compound, space group, experiment, method, remark, result
Cs2Ag2TiS4, P4_2/mcm, "volume = 27.35 Å³/atom (153 K, diffraction)", revPBE+D3, -, V/N 27 Å³/atom
potassium iodide (KI), Fm-3m, "bulk modulus = 11.7 GPa (rocksalt, 293 K)", vdW-DF2, -, bulk modulus 13 GPa
kyawthuite (bismuth antimonate), C2/c, "highest zone-centre phonon = 783 cm⁻¹ (powder, Raman)", SCAN, without LO-TO splitting, maximum zone-center phonon frequency (no LO-TO splitting) 768 cm-1
B4C, Cm, "B4C (R-3m): transverse speed of sound = 8.78 km/s (ceramic, 298 K, hot-pressed, 97% purity, about 99% dense, unstressed, ultrasonic pulse-echo), Debye temperature = 1370 K (calorimetric); B4C (rhombohedral, R-3m): longitudinal speed of sound = 13800 m/s (300 K, nominally B4C)", MS2, -, speed of sound for longitudinal waves 14.5 km s⁻¹; transverse sound velocity 9.16 km s⁻¹; Θ_D 1551 K